Computed values

formula	symmetry	system	method	remark	result	measured
AuAsS	Pca21	-	vdW-DF3-opt2	-	theoretical density 7.68 g/cc; decomposition energy (negative if stable) 5 meV per atom	-
Cu2 Os1 Sc3	P-3m1	-	r²SCAN	-	ΔEf -0.37 eV/atom	-
Pb1 Rb2 Se2	P2_1/c	-	r2SCAN+rVV10	-	magnetization M 0.00 Bohr magnetons per atom	-
perovskite lanthanum vanadite	Pnma	-	r²SCAN	-	mean atomic volume 12.0 Å3/atom	volume = 12.11 Å³/atom (diffraction)
Bi2 N2 Th3	I4/mmm	-	r²SCAN	-	theoretical density 10.57 g/cc; decomposition energy (negative if stable) 73 meV per atom; cohesive energy Ec 5.98 eV/atom; Fermi-level density of states 0.31 per eV per atom	-
MnFe2O4 (manganese ferrite)	Imma	(001) surface	r2SCAN+U	-	specific surface energy 1.03 J/m2	-
Rh1 Sr2	Fm-3m	(111) surface	r²SCAN	-	specific surface energy 0.48 J/m2	-
Cd3SiO5	P-43m	(211) surface	r²SCAN	perhaps lowered by a distortion	specific surface energy 0.77 J/m2	-
Mn2 N1 Zn1	Cmcm	-	r2SCAN+DMFT at 600 K with a fixed double counting	-	smaller of the magnetic-ion shares of the valence and conduction band edge states in DMFT, taken as 0 when no gap exists or a wide band sets it 0.00 %; DMFT average long-lived local moment per Mn atom 2.76 μB	-
BiInS2	R-3m	-	HSE06	-	magnetization M 0.00 Bohr magnetons per atom	-
ZrSiO4	I41/amd	-	HSE06	-	ΔEf -3.29 eV/atom	formation enthalpy = -1990 kJ/mol (tetragonal)
Nb1 Re1 Ta2	Fm-3m	(110) surface	r²SCAN	-	WF 4.64 eV	-